Ta-Mn-Ru compound TaMn$_4$Ru (space group F$\bar{4}$3m) by DFT-r2SCAN → density of states within about 0.2 eV of the Fermi energy 0.876 states/eV per atom
Ta2TiIr (space group Fm-3m) by HSE12s → density of states within about 0.2 eV of the Fermi energy 0.592 states/eV per atom, average Fermi velocity 4.365 10⁵ m/s, Voigt–Reuss–Hill shear modulus 65.12 GPa, VRH-averaged elastic modulus E 179.4 GPa, c$_{11}$ 346.3 GPa, c$_{12}$ 192.1 GPa
L10 CoPt (space group P4/mmm), -1% [001] uniaxial strain by DFT-HSE06 → density of states within about 0.2 eV of the Fermi energy 0.383 states/eV per atom, spin polarization around the Fermi energy -44.19 %, largest atomic spin magnetic moment 2.360 Bohr magnetons [measured: CoPt (P4/mmm): ordered moment = 1.7 μB (for Co, on a powder)]
ordered Ta$_2$W$_{0.5}$Mo$_{0.5}$Cu (space group Amm2) by DFT-PBEsol → density of states within about 0.2 eV of the Fermi energy 0.751 states/eV per atom, Voigt–Reuss–Hill shear modulus 76.81 GPa, VRH-averaged elastic modulus E 206.5 GPa, ν (Hill average) 0.344, speed of sound (longitudinal, polycrystalline) 4.643 km s⁻¹, shear sound speed (polycrystalline) 2.261 km s⁻¹
TiCoSi (space group P-62m), +1.2% uniaxial strain along [11-20] by OFR2 → density of states within about 0.2 eV of the Fermi energy 0.712 states/eV per atom, strain energy per atom 1.388 meV atom⁻¹, σ (uniaxial, tension positive) 3.048 GPa
ordered Ba$_{0.5}$Ca$_{0.5}$SbN (space group P$\bar{4}$m2) by DFT-r2SCAN (remark: doubtful) → density of states within about 0.2 eV of the Fermi energy 0.406 states/eV per atom
Ta-Rh-Al compound TaRh$_4$Al$_5$ (space group P4/mmm) by DFT-HSE06 → density of states within about 0.2 eV of the Fermi energy 0.222 states/eV per atom
Zr-Ag-Cd compound Zr$_2$AgCd (space group P4/mmm) by rev-vdW-DF2 → density of states within about 0.2 eV of the Fermi energy 0.988 states/eV per atom, average Fermi velocity 4.036 10⁵ m/s
Pt-Au compound PtAu$_3$ (space group P4/mmm) by SCAN+rVV10 → density of states within about 0.2 eV of the Fermi energy 0.396 states/eV per atom, average Fermi velocity 8.519 10⁵ m/s
Ba-Ag-Al compound BaAgAl$_3$ (space group I4mm), at the lattice parameters of BaAgGa$_3$ by vdW-DF-C09 → density of states within about 0.2 eV of the Fermi energy 0.475 states/eV per atom
W-Co-Cu compound WCo$_2$Cu (space group I4/mmm) by DFT-r2SCAN → density of states within about 0.2 eV of the Fermi energy 0.520 states/eV per atom, average Fermi velocity 4.149 10⁵ m/s
ScCoFeGe2 (space group I-4m2) by DFT (LDA) → density of states within about 0.2 eV of the Fermi energy 0.611 states/eV per atom, Voigt–Reuss–Hill shear modulus 72.66 GPa, VRH-averaged elastic modulus E 189.5 GPa, c$_{11}$ 237.1 GPa, c$_{12}$ 119.7 GPa, c$_{13}$ 118.7 GPa
Ti$_4$GePN$_2$ (space group P$\bar{6}$m2), at the lattice parameters of V$_4$GePN$_2$ by WC → density of states within about 0.2 eV of the Fermi energy 0.383 states/eV per atom
Ba-Pt-Zn compound BaPtZn (space group P6$_3$/mmc), +2% [11$\bar{2}$0] uniaxial strain by OFR2 → density of states within about 0.2 eV of the Fermi energy 0.429 states/eV per atom
B$_4$AlSb$_3$As$_2$ (space group Imm2) by DFT-r2SCAN → density of states within about 0.2 eV of the Fermi energy 0.064 states/eV per atom
MgCu$_2$SbS$_4$ (space group I$\bar{4}$2m) by DFT-PBEsol → density of states within about 0.2 eV of the Fermi energy 0.413 states/eV per atom, Voigt–Reuss–Hill shear modulus 9.90 GPa, VRH-averaged elastic modulus E 28.36 GPa, c$_{11}$ 85.02 GPa, c$_{12}$ 62.54 GPa, c$_{13}$ 60.88 GPa
NbPdPt (space group I4mm) by DFT-HSE06 → density of states within about 0.2 eV of the Fermi energy 0.366 states/eV per atom, average Fermi velocity 5.541 10⁵ m/s, Voigt–Reuss–Hill shear modulus 75.11 GPa, VRH-averaged elastic modulus E 203.6 GPa, ν (Hill average) 0.355
W-Rh-Ni compound W$_6$RhNi (space group Pm$\bar{3}$) by r²SCAN+rVV10 → density of states within about 0.2 eV of the Fermi energy 1.072 states/eV per atom
PdNi2Al (space group P4/mmm), at 5 GPa by DFT-r2SCAN → density of states within about 0.2 eV of the Fermi energy 0.593 states/eV per atom, average Fermi velocity 3.314 10⁵ m/s, spin polarization around the Fermi energy -64.79 %, largest atomic spin magnetic moment 0.436 Bohr magnetons
W-Co-Ni compound W$_2$CoNi (space group Pmm2) by DFT (LDA) → density of states within about 0.2 eV of the Fermi energy 0.692 states/eV per atom, average Fermi velocity 3.953 10⁵ m/s
Sr-Rh compound Sr$_2$Rh (space group Fm$\bar{3}$m) by DFT-PBEsol → density of states within about 0.2 eV of the Fermi energy 0.949 states/eV per atom, average Fermi velocity 3.318 10⁵ m/s, Voigt–Reuss–Hill shear modulus 12.81 GPa, VRH-averaged elastic modulus E 34.22 GPa, c$_{11}$ 82.54 GPa, c$_{12}$ 10.79 GPa
In2GeSTe2 (space group P3m1) by DFT (LDA) → density of states within about 0.2 eV of the Fermi energy 0.446 states/eV per atom
Zr-Cu compound Zr$_3$Cu$_2$ (space group I4/mmm) by DFT-PBEsol → density of states within about 0.2 eV of the Fermi energy 0.746 states/eV per atom
LaSi$_2$Al$_2$ (space group I4/mmm) by DFT-HSE06 → density of states within about 0.2 eV of the Fermi energy 0.438 states/eV per atom